First-principles data

## tetragonal SnK2Br6, +1% uniaxial strain along [100]
WC results
calculated VBM–CBM gap: 1.4 eV

## SnSi5Ge5C (space group Pm)
DFT-PBEsol results
calculated VBM–CBM gap: 0.0 eV

## cubic LaAlO3 (space group Pm-3m), +2% biaxial strain in the (001) plane, other dimensions held
optB86b-vdW results
calculated VBM–CBM gap: 3.3 eV
experimental value: unstrained LaAlO3 (R-3c): band gap 5.6 eV (single crystal, optical measurement)

## rhombohedral Y4LaN5 (space group R-3m), +2% biaxial strain in the (0001) plane, other dimensions held
DFT-r2SCAN results
calculated VBM–CBM gap: 0.6 eV

## RbZn4As3 (space group P4/mmm), -1.6% uniaxial strain along [110]
PBEsol+D3(BJ) results
calculated VBM–CBM gap: 0.0 eV
experimental value: unstrained RbZn4As3 (P4/mmm): band gap 0.58 eV (polycrystal, Arrhenius fit of intrinsic resistivity above 595 K)

## tetragonal WTaO4 (space group P-421m), +3% uniaxial strain along [100]
DFT-PBE results
calculated VBM–CBM gap: 0.0 eV

## Sn2Si4CGe5 (space group P1), +4.5% shear strain between [001] and [010]
DFT-r2SCAN results
calculated VBM–CBM gap: 0.0 eV

## Y4Sc2AlInN8 (space group Pm)
DFT-r2SCAN results
calculated VBM–CBM gap: 1.0 eV

## monoclinic TiWNb2O8 (space group Pm)
DFT-r2SCAN results
calculated VBM–CBM gap: 0.0 eV

## HfGeO4 (space group Cmmm), -0.8% biaxial strain in the (010) plane
HSE06@PBE results
calculated VBM–CBM gap: 3.6 eV

## trigonal TiSiC2 (space group P3m1)
DFT-PBE results
calculated VBM–CBM gap: 1.0 eV

## orthorhombic Cr3LiO8 (space group Pnnm)
vdW-DF-cx results
remark: not the ground state
calculated VBM–CBM gap: 0.6 eV

## trigonal HfSi5C6 (space group P3m1)
DFT-HSE06 results
calculated VBM–CBM gap: 1.7 eV

## orthorhombic Mg4H7F (space group Amm2), -1.5% uniaxial strain along [010], other dimensions held
HSE06@PBE results
calculated VBM–CBM gap: 5.1 eV

## SrMnO3 (space group Pm-3m), on the lattice of SrVO3
DFT (LDA) results
calculated VBM–CBM gap: 0.0 eV
experimental value: SrMnO3 (4H hexagonal perovskite, P63/mmc): band gap 2.5 eV (film, UV-Vis transmission)

## orthorhombic Ti2LuCsO6 (space group Amm2), at 6 GPa
AM05 results
calculated VBM–CBM gap: 2.2 eV

## WO2, ultrathin sheet
DFT-PBEsol results
calculated VBM–CBM gap: 1.4 eV

## orthorhombic Pb3Ge3Si4 (space group Imm2), on the lattice of Sn3Ge3Si4
DFT-r2SCAN results
calculated VBM–CBM gap: 0.0 eV

## cubic ordered AgTa0.5Nb0.5O3 (space group Fm-3m)
DFT-PBE results
calculated VBM–CBM gap: 1.8 eV

## orthorhombic FeAgF4 (space group Cmmm), -0.5% uniaxial strain along [100]
DFT-PBEsol results
calculated VBM–CBM gap: 0.4 eV

## rhombohedral WS2, -1.5% biaxial strain in the (0001) plane
GW (G0W0 from PBEsol) results
calculated VBM–CBM gap: 1.3 eV
experimental value: unstrained WS2 (3R, R3m): optical gap 2.07 eV

## orthorhombic ordered ZrS1.5Te0.5 (space group Pmn21), -1% biaxial strain in the (010) plane
DFT-PBE results
calculated VBM–CBM gap: 0.0 eV

## cubic TaZrCaKO6 (space group F-43m), at 2 GPa
DFT-r2SCAN results
calculated VBM–CBM gap: 3.3 eV

## orthorhombic InI (space group Cmcm)
DFT (LDA) results
calculated VBM–CBM gap: 0.7 eV